* tetragonal ordered MgTe0.5S0.5 (#115): DFT-LDA mean electron mass 0.22 m_e
* GeSi3C4 (P3m1), -0.5% biaxial strain in the (0001) plane: GFN1-xTB (tight binding) volume 11.4 Å³/atom
* rhombohedral Cu1 Li3 Ni3 O8 (#166): PET-OMat-S (machine-learned potential) volume 9.4 Å³/atom
* rhombohedral Al1 Cu1 (#166), uniaxial [0001] strain of +0.5%: GGA-PBE mean transverse strain -0.119 %
* GaAl3O6 (R-3), R-3 order with 12% unlike pairs: HSE06@PBE theoretical band gap 6.28 eV; vs measured: GaAl3O6 (alloy, R-3c): band gap = 7.88 eV (film, XPS energy-loss onset)
* SrAl6ZrO12 (C2), -2% biaxial strain in the (100) plane: GGA-PBE lattice constant a 10.61 Å, lattice constant b 8.627 Å, lattice constant c 5.877 Å, density 3.632 g/cm³, mean distance to the nearest neighbour 1.807 Å, shortest distance from Sr to its first shell of neighbours 2.392 Å
* rhombohedral C4 Nb2 Ta1 V1 (#160), uniaxial [0001] strain of +1%: optB88-vdW density of states within about 0.2 eV of the Fermi level 0.408 states/eV per atom
* Ge1 Sb2 Te4, atomically thin sheet, +3% equibiaxial in-plane strain: HSE (remark: doubtful: the step to a band edge, which was taken from another method's bands, may not hold here) theoretical band gap 0.31 eV